| compound | symmetry | case | theory | remark | result | experimental value |
|---|---|---|---|---|---|---|
| strontium iridium nickel phosphide (SrIrNiP2) | No. 119 | on the lattice of CaIrNiP2 | r2SCAN | - | basal-plane resistivity due to electron-phonon scattering at 300 K 78.79 μΩ cm; phonon-induced electrical resistivity in the c direction at 300 K 36.59 μΩ cm; electron-phonon coupling constant λ 0.700; electronic MFP λe (T = 300 K) 3.931 nm | - |
| cesium lanthanum indium iodide (CsLaIn2I6) | No. 146 | -0.8% biaxial strain in the (0001) plane | PBEsol | - | theoretical min. direct gap 1.934 eV | - |
| hafnium magnesium boride (HfMgB4) | No. 191 | 2 + 2 superlattice | PBEsol | - | E_f -0.60 eV per atom | - |
| Cd3STe2 | No. 164 | - | MS-B86bl | - | electronic DOS in a window of about ±0.2 eV centered on the Fermi energy 0.289 states/eV per atom | - |
| sulfurous dichloride (SOCl2) | No. 11 | - | r2SCAN+D3(BJ)-ATM | without LO-TO splitting | highest-frequency Γ mode without LO–TO splitting 1246 1/cm | - |
| Zr2AgIn | P4/mmm | - | HISS | - | lowest optical phonon frequency at Γ (imaginary shown as negative) 96.10 1/cm | - |
| bismuth indium selenide (BiInSe3) | No. 160 | - | rVV10 | - | volume per atom 28.2 Å^3/atom | - |
| Al3PAsSb | No. 20 | - | BEEF-vdW | doubtful | CBM effective mass 0.34 m0 | - |
| chalcopyrite copper gallium telluride | - | +0.75% uniaxial strain along [001] | HSE06 | without LO-TO splitting | highest-frequency Γ mode without LO–TO splitting 209 1/cm | - |
| ordered Hg0.6Zn0.4Se | No. 44 | - | TASK | - | theoretical band-gap energy 0.77 eV | - |
| In2Ga2STe3 | P3m1 | +3% biaxial strain in the (0001) plane, other dimensions held | rVV10 | without LO-TO splitting | highest-frequency Γ mode without LO–TO splitting 250 1/cm | - |
| Sn3CSi6 | No. 8 | - | PBEsol | - | bulk modulus 82 GPa | - |
| tantalum tungsten tin sulfide (Ta2WSnS8) | No. 156 | - | vdW-DF3-opt2 | - | E_f -0.86 eV per atom | - |
| Ba3SiO | No. 74 | - | r2SCANh | - | theoretical band-gap energy 0.55 eV | Ba3SiO (orthorhombic inverse perovskite, Pnma): band gap 0.62 eV (ceramic, 300 K, diffuse reflectance) |
| CuCdAlS3 | Cm | -2% biaxial strain in the (001) plane | HSE06 | - | theoretical min. direct gap 1.976 eV; strain energy 5.117 meV per atom; average in-plane stress (tensile positive) -1.995 GPa | - |
| lanthanum silver arsenide (LaAgAs) | No. 194 | - | PBEsol | - | lowest optical phonon frequency at Γ (imaginary shown as negative) 54.60 1/cm | - |
| Pt2AuCu | P4mm | - | PET-OMAD-S (machine-learned potential) | - | lowest optical phonon frequency at Γ (imaginary shown as negative) 67.18 1/cm | - |
| titanium ruthenium silicide (TiRuSi) | No. 107 | - | r2SCAN | - | electronic DOS in a window of about ±0.2 eV centered on the Fermi energy 0.675 states/eV per atom; ⟨vF⟩ 2.599 10⁵ m/s; intraband plasma frequency ωp (isotropic average) 3.246 eV; intraband plasma frequency ωp (E ∥ ab) 3.048 eV; c-axis Drude plasma frequency 3.609 eV; orientation-averaged ρλ product 16.36 10⁻¹⁶ Ω m² | - |
| Rh-Fe compound Rh4Fe | No. 87 | - | r2SCAN+rVV10 | not the ground state | volume per atom 13.4 Å^3/atom | - |
| Sc-In-Al compound ScIn2Al | No. 123 | on the lattice of YIn2Al | SCAN | - | electronic DOS in a window of about ±0.2 eV centered on the Fermi energy 0.475 states/eV per atom | - |
| MoRh | P4/mmm | - | HSE06 | - | electronic DOS in a window of about ±0.2 eV centered on the Fermi energy 0.363 states/eV per atom; ⟨vF⟩ 9.832 10⁵ m/s | - |
| potassium silver antimonide (K3Ag3Sb2) | No. 166 | - | PET-OMat-S (machine-learned potential) | - | Hill shear modulus 7.59 GPa; Young's modulus E in the Hill approximation 20.12 GPa; elastic stiffness c11 31.14 GPa; elastic stiffness c12 10.26 GPa; elastic stiffness c13 13.73 GPa; elastic stiffness c33 35.88 GPa | - |
| Zr-V-Ru compound ZrVRu2 | No. 123 | - | HSE06 | - | E_f -0.57 eV per atom | - |
| Ru-Pt-Ni compound Ru2PtNi | No. 99 | - | MS1 | - | theoretical band-gap energy 0.00 eV | - |
| Fe-Ni compound Fe5Ni | No. 123 | -1.5% uniaxial strain along [001] | rev-vdW-DF2 | not the ground state | electronic DOS in a window of about ±0.2 eV centered on the Fermi energy 0.940 states/eV per atom; spin polarization near the Fermi level -25.34 %; maximum atom-resolved spin moment 2.453 μB | - |
| Na3BrI2 | No. 139 | - | r2SCAN | - | a-axis lattice constant 4.471 angstrom; unit cell dimension c 18.87 angstrom; D_calc 3.547 g cm⁻³; average nearest-neighbor distance 3.059 angstrom; average distance between Na and its 6 nearest neighbours 3.157 angstrom | - |
| lithium scandium lead oxide (LiScPb2O6) | No. 146 | - | MS0 | - | CBM effective mass 0.42 m0 | - |
| LiGeP | No. 160 | - | r2SCAN | - | D_calc 2.651 g cm⁻³; average nearest-neighbor distance 2.382 angstrom; a-axis lattice constant 3.625 angstrom; unit cell dimension c 18.25 angstrom; mean distance d_avg of the 2 nearest atoms from the Li site 2.482 angstrom | - |
| Ru-Cd compound RuCd2 | No. 123 | - | r2SCAN | - | volume per atom 21.1 Å^3/atom | - |
| Sc3NiAu2 | P4/mmm | - | PBEsol | - | electronic DOS in a window of about ±0.2 eV centered on the Fermi energy 0.781 states/eV per atom; intraband plasma frequency ωp (isotropic average) 5.412 eV; intraband plasma frequency ωp (E ∥ ab) 5.749 eV; c-axis Drude plasma frequency 4.666 eV; orientation-averaged ρλ product 9.277 10⁻¹⁶ Ω m²; basal-plane resistivity scaling figure of merit (ρ0λ) 8.622 10⁻¹⁶ Ω m² | - |
| Mg2Nb2S7 | C2/m | - | r2SCAN | without LO-TO splitting | highest-frequency Γ mode without LO–TO splitting 449 1/cm | - |
| sodium thallium sulfide (NaTlS) | No. 129 | - | rev-vdW-DF2 | without LO-TO splitting | highest-frequency Γ mode without LO–TO splitting 214 1/cm | - |